First-principles data

At the LDA level, Cl (chlorine) [#61] shows a volume of 23.0 Å³/atom. As measured, Cl (Cmce) has a volume of 28.35 Å³/atom (100 K, diffraction).